DFT results

compound & space group & case & functional & remark & result & experiment \\
\hline
CoMgCr4O8 & F-43m & - & DFT (r2SCAN) & not the ground state & lattice constant a 8.357 Å & - \\
Sc2GaN3 & P-3m1 & - & DFT (LDA) & - & calculated band gap 0.72 eV & - \\
ordered Pt$_2$Ge$_{0.5}$Si$_{0.5}$ & C2/m & substitutional zinc on the silicon site (ZnSi), site fraction 1/4 & DFT (r2SCAN) & doubtful: it includes the strain energy of another functional's geometry & substitution energy 1.06 eV & - \\
Sn$_4$S$_5$Te$_2$Se & Cm & - & DFT-PBE & - & density 4.867 g/cm³; mean distance to the nearest neighbour 2.673 Å; lattice constant a 13.62 Å; lattice constant b 7.460 Å; lattice constant c 8.013 Å; β of the conventional cell 125.6 ° & - \\
CuSnO$_2$ & P4mm & 2D sheet, layer number N = 1 & LDA+U & doubtful & density of states within about 0.2 eV of the Fermi level 0.242 states/eV per atom & - \\
SiC$_2$N$_4$ & Pn$\bar{3}$m & - & DFT-PBE & - & lattice constant a 6.684 Å; density 1.202 g/cm³; mean distance to the nearest neighbour 1.277 Å; mean distance from Si to its 4 nearest neighbours 1.685 Å & - \\
LiTaO3 & Cmcm & F substituting for O (next to 2 Li and 1 Ta), 8.33% F & hybrid DFT (HSE06) & - & calculated widest gap near the Fermi level 5.033 eV; calculated gap between filled and empty levels 0.000 eV & undoped LiTaO3 (R3c): band gap = 4.8 eV (powder, UV-vis diffuse reflectance) \\
yttrium orthoaluminate & R$\bar{3}$c & - & DFT (LDA) & doubtful: it includes the strain energy of another functional's geometry & energy of formation -3.81 eV/atom & YAlO3 (perovskite, Pnma): formation enthalpy = -1813.4 kJ/mol (298 K) \\
HfPtS4 & P2/m & sheet, 1 layer & PBE+D3(BJ) & - & height between the outermost atoms 2.977 Å; lattice constant a 3.584 Å; lattice constant b 5.898 Å & - \\
HfZrGe$_2$O$_8$ & I$\bar{4}$ & - & SevenNet-l3i5 (machine-learned potential) & - & energy of formation -2.55 eV/atom & - \\
cubic STO & - & substitutional tantalum on the titanium site (TaTi), site fraction 1/8 & DFT (r2SCAN) & doubtful & substitution energy 0.70 eV & - \\
WMoN & I4$_1$md & - & DFT-PBE & - & calculated band gap 0.00 eV & - \\
NaCuCl$_2$(11$\bar{2}$0) slab & P3m1 & slab thickness = 4.1 Å & PET-OMAD-S+D3(BJ) (machine-learned potential) & - & surface energy 0.25 J/m2 & - \\
Hf$_5$NbC$_6$ & P$\bar{3}$m1 & neutral vacant carbon site (VC) (site 1 of 3), 48-site supercell & DFT-PBEsol & - & density of states within about 0.4 eV of the Fermi level 0.232 states/eV per atom & - \\
B$_4$SbP$_3$ & P$\bar{4}$3m & - & PET-MAD-S 1.6+D3(BJ) (machine-learned potential) & - & volume 12.9 Å³/atom & - \\
ordered Cd$_{0.5}$Zn$_{0.5}$Te(11$\bar{2}$0) slab & P3m1 & slab thickness = 4.5 Å & DFT-PBE & - & mean distance to the nearest neighbour 2.649 Å; distance between the film's outermost nuclei 2.940 Å; shortest distance between two atoms 2.600 Å & - \\